Computed values

formula; space group; case; functional; remark; result; experiment
V2CN; P-6m2; -; DFT-PBEsol; without LO-TO splitting; maximum zone-center phonon frequency (no LO-TO splitting) 709 cm-1; -
body-centered cubic Li; -; under biaxial strain of -2.25% in the (111) plane, other dimensions fixed; DFT-PBE; -; theoretical E_gap 0.00 eV; unstrained Li (bcc, Im-3m): band gap = 0 eV (a metal, no gap)
alpha-GeTe; R3m; +0.75% biaxial strain in the (0001) plane; DFT-r2SCAN; -; volume 28.1 A^3/atom; unstrained GeTe (Fm-3m): volume = 27.27 Å³/atom (diffraction)
TiHfC2; P4/mmm; -; PET-OMat-S (machine-learned potential); -; heat of formation -0.87 eV per atom; -
ScAl2N3; P3m1; in the unit cell of GaAl2N3; DFT-PBEsol; -; theoretical E_gap 2.81 eV; -
NaInO2; R-3m; -2.25% uniaxial strain along [0001]; GLLB-SC; -; m_e* 0.37 m_0; -
In; R-3m; -; DFT-r2SCAN; -; "density 5.829 g/cm³; average nearest-neighbor distance ⟨d_NN⟩ 2.899 Å; length of lattice vector a 8.009 Å; c lattice constant 21.20 Å; d_avg (In site to first-shell neighbours) 3.020 Å"; In (face-centered tetragonal, I4/mmm): density = 7280 kg/m³ (293 K)
CoCuAl3; P3m1; -; DFT-r2SCAN; -; "ρ_0λ within the basal plane 13.06 10⁻¹⁶ Ω m²; ρλ product along [001] 24.75 10⁻¹⁶ Ω m²; VRH Poisson's ratio 0.220; longitudinal wave velocity of the polycrystalline aggregate 7.323 km s⁻¹; isotropic aggregate V_S 4.389 km s⁻¹; Debye temperature from elastic constants 601.8 K"; -